First-principles data

Within r2SCAN+D3(BJ), a free-standing 2D crystal of AsP (P21/m) (N = 3 layers) is found to have a computed min. direct gap of 0.824 eV. Experiment gives bulk P0.5As0.5 (alloy, Cmce) a band gap of 0.26 eV (absorption edge from polarised infrared reflection). AuCu4 (Immm) was studied in BEEF-vdW (remark: doubtful: it includes the strain energy of another functional's geometry), where its formation energy from the elements equals 0.02 eV per atom. Within GGA-PBEsol, a (10-10)-oriented surface of GaPdU (P-62m) (film thickness 5.9 Å) is found to have a specific surface energy of 1.85 J/m^2. A (100)-oriented surface of CsHO (Pnma) (film thickness 6.6 Å) was studied in GGA-PBEsol, where its specific surface energy equals 0.21 J/m^2.